First-principles data

DFT-r2SCAN predicts that Mn4FePt (space group Cmmm, orthorhombic) has a site magnetic moment (max.) of 3.80 Bohr magnetons, a saturation magnetisation μ_0M_s of 0.00 T, an abs(P(E_F)) of 0.0 % and an energy gain of the FM state over the most stable alternative spin configuration of -208 meV per magnetic atom.

DFT-r2SCAN predicts that LiHgVO4 (space group P1) has a volume of 14.2 Å3/atom.

DFT-HSE06 gives ZnBe2N2 (space group R3m) a computed VBM–CBM gap of 3.36 eV.

As measured, LiHS (Ama2) has a volume of 15.90 Å³/atom (diffraction). DFT-r2SCAN predicts that LiHS (space group C2) has a volume of 15.8 Å3/atom.

DFT-PBE gives RbNbBr3 (space group P63/mmc, hexagonal) a formation energy from the elements of -1.09 eV per atom.

DFT-r2SCAN predicts that RbNaSiF6 (space group F-43m) has a density ρ of 3.16 g/cm^3, a decomposition energy ΔE_d (compound minus competing phases) of 30 meV atom⁻¹ and an atomization energy per atom of 4.66 eV per atom.

DFT-r2SCAN predicts that Mn2NiAu2 (space group I4/mmm, tetragonal) has a computed VBM–CBM gap of 0.00 eV.

DFT (LDA) gives Ni2Mo3O8 (space group P63mc) (compare: mixture) a V_0 (LDA) of 10.22 Å3/atom, a LDA formation energy of -1.823 eV per atom and a largest atomic magnetic moment in the local density approximation of 1.25 Bohr magnetons.

In experiments on KNaTe (Pnma), the volume is 33.78 Å³/atom (diffraction). r2SCAN+rVV10 predicts that KNaTe (space group Pnma, orthorhombic) has a volume of 33.2 Å3/atom.

r2SCAN+rVV10 predicts that BaAu2S2 (space group I41/amd, tetragonal) has a density ρ of 7.52 g/cm^3, a decomposition energy ΔE_d (compound minus competing phases) of -38 meV atom⁻¹ and an atomization energy per atom of 4.27 eV per atom.

DFT-r2SCAN gives ordered InAs0.25P0.75 (space group I-42m, tetragonal) a magnetization M of 0.00 Bohr magnetons per atom.

r2SCAN+rVV10 gives CaMgP2Se6 (space group P-1, triclinic) a formation energy from the elements of -0.84 eV per atom.